Calculated properties

We ran DFT (r2SCAN) on the P4 Sr3 (010) surface in #43 (12.9 Å film) and found that its ionization potential is 3.3 eV. We ran HSE06@PBE on the (110) surface plane of CdTe (cadmium(II) telluride) (11.7 Å film) and found that its ionization potential is 5.7 eV. As measured, it has an ionisation energy of 5.78 eV ((110) face, photothreshold). When a Sb atom occupying a Pb lattice site (Sb(Pb)) in a sheet of PbBr2 (plumbous bromide) (11.1% Sb) is calculated with hybrid DFT (HSE06), the ionization potential is 4.7 eV. We ran DFT (r2SCAN) on a two-dimensional (2D) nanosheet of 2H-tungsten(IV) telluride (1 layer) and found that its ionization potential is 4.8 eV. We ran HSE06@PBE on the (100) surface of α-cristobalite-like CO2 in P41212 (8.2 Å film) and found that its ionization potential is 10.8 eV. When the (101) surface of Bi2O2Se in I4/mmm (7.5 Å film) is calculated with DFT (LDA), the ionization potential is 4.8 eV. In the lab, Bi2O2Se (I4/mmm) shows an ionisation energy of 5.1 eV (n-type, valence band level). When the (110) surface of zinc-blende InAs in F-43m (13.1 Å film) is calculated with HSE06+D3(BJ), the ionization potential is 5.2 eV. In experiments on it, the ionisation energy is 5.42 eV ((110) face). When a two-dimensional (2D) nanosheet of Bi2 Mn1 Se2 Te2 in #160 (2 layers) is calculated with r2SCAN+rVV10 (remark: doubtful), the ionization potential is 4.3 eV. We ran PBE+D3(BJ) on the Al2 As4 Ga3 P1 (11-20) surface in #160 (8.1 Å film) and found that its ionization potential is 5.1 eV. We ran hybrid DFT (HSE06) on the ordered PbS0.5Se0.5 (11-20) surface in #156 (8.4 Å film) and found that its ionization potential is 4.8 eV. We ran DFT (PBEsol) on a sheet of InS and found that its ionization potential is 6.4 eV. When the (001) surface plane of MgO (magnesium monoxide) (4.2 Å film) is calculated with DFT (r2SCAN), the ionization potential is 5.5 eV. In experiments on MgO (Fm-3m), the ionisation energy is 6.7 eV (MIES). When the cubic boron nitride (110) surface (10.2 Å film) is calculated with vdW-DF-cx, the ionization potential is 6.8 eV. We ran PBE+D3(BJ) on the (11-20) surface of CuPt-ordered GaAlAs2 in R3m (6.1 Å film) and found that its ionization potential is 5.1 eV. When the wurtzite aluminium arsenide (10-10) surface in #186 (10.4 Å film) is calculated with DFT (r2SCAN), the ionization potential is 5.6 eV. As measured, AlAs (F-43m) has an ionisation energy of 6 eV. We ran DFT (PBEsol) on a (001)-oriented film of SiO2 (silicon(IV) oxide) (about 8 Å thick) and found that its ionization potential is 6.9 eV. When a two-dimensional (2D) nanosheet of B2O3 (diboron trioxide) in #167 (2 layers) is calculated with DFT (LDA), the ionization potential is 7.4 eV. We ran HSE06@PBE on the ordered Sn0.5Ge0.5Se (110) surface in #36 (4.2 Å film) and found that its ionization potential is 5.7 eV. We ran DFT (PBE) on the ordered Sn0.5Ge0.5O2 (100) surface in #65 (6.5 Å film) and found that its ionization potential is 8.1 eV. We ran DFT (LDA) on the In1 N3 Sc2 (100) surface in #12 (9.5 Å film) and found that its ionization potential is 4.5 eV. When a sheet of HfSSe in P3m1 (4 layers) is calculated with DFT (LDA) (remark: doubtful), the ionization potential is 5.9 eV. When the (10-10) surface plane of Tl4V2O7 (thallium pyrovanadate) in #164 (10.5 Å film) is calculated with DFT (PBE), the ionization potential is 5.8 eV. We ran hybrid DFT (HSE06) on a two-dimensional (2D) nanosheet of TiCl3 (titanous chloride) and found that its ionization potential is 7.0 eV. When a sheet of As2S3 is calculated with DFT (PBE), the ionization potential is 6.0 eV. When a two-dimensional (2D) nanosheet of molybdic anhydride-II (1 layer) is calculated with rev-vdW-DF2, the ionization potential is 8.7 eV. Measurements on MoO3 (Pnma) find an ionisation energy of 9.5 eV. When the (010) surface of brookite TiO2 in Pbca (13.9 Å film) is calculated with DFT (PBEsol), the ionization potential is 7.8 eV. Experimentally, TiO2 (phase not stated) has an ionisation energy of 7.3 eV. We ran DFT (r2SCAN) on a two-dimensional (2D) nanosheet of β-gallium monosulfide in #194 (1 layer) and found that its ionization potential is 6.6 eV. In the lab, GaS (P63/mmc) shows an ionisation energy of 6.5 eV. We ran rVV10 on the (10-10) surface plane of AlN (aluminium nitride) (13.5 Å film) and found that its ionization potential is 5.8 eV. As measured, AlN (P63mc) has an ionisation energy of 9.5 eV (air-exposed epitaxial film, unchanged after sputter and anneal, synchrotron ARUPS). We ran DFT (PBE) on the Cd2 Mg1 O2 S2 Zn1 (110) surface in #38 (8.7 Å film) and found that its ionization potential is 5.6 eV. We ran DFT (PBEsol) on a two-dimensional (2D) nanosheet of H1 Si3 and found that its ionization potential is 4.6 eV. When the (010) surface plane of HfSiO4 (hafnium(IV) silicate) in #65 (13.0 Å film) is calculated with r2SCAN+D3(BJ)-ATM, the ionization potential is 7.5 eV. When the (11-20) surface plane of Al2O3 (aluminum(III) oxide) in #148 (4.8 Å film) is calculated with DFT (PBE), the ionization potential is 7.0 eV.